| Formula | Symmetry | System | Functional | Cell volume per atom [Å3/atom] | measured |
|---|---|---|---|---|---|
| TaTiSi₄ | F222, No. 22 | 1/1 SL | SOGGA | 13.9 | - |
| LaSc₂Si | Cmcm, No. 63 | - | PET-MAD-S 1.6 (machine-learned potential) | 25.3 | - |
| AlB2-type VB2 | P6/mmm | - | r2SCAN | 7.8 | volume = 7.82 Å³/atom (diffraction) |
| Ba₂La₄FeCo | R3m, No. 160 | 2/2 SL | r2SCAN | 36.7 | - |
| HfNb₂ | Cmcm, No. 63 | - | r2SCAN | 19.4 | - |
| LaPdGe₂Si | I4mm, No. 107 | - | PET-OMat-S (machine-learned potential) | 19.8 | - |
| MoIr₃ | P6₃/mmc, No. 194 | - | r2SCAN | 14.5 | volume = 14.29 Å³/atom (diffraction) |
| Nb₂AsP | Cm, No. 8 | - | PBEsol | 16.3 | - |